Benchmark for CuCN (R3m)

Lattice constant a
- calculated, HSE06+D3: 6.304 Å
- calculated, r2SCAN+D3(BJ): 5.668 Å
- lab: 5.912 Å (powder, 10 K, neutron diffraction)

Lattice constant c
- calculated, r2SCAN+D3(BJ): 4.799 Å
- calculated, HSE06+D3: 4.823 Å
- lab: 4.849 Å (powder, 10 K, neutron diffraction)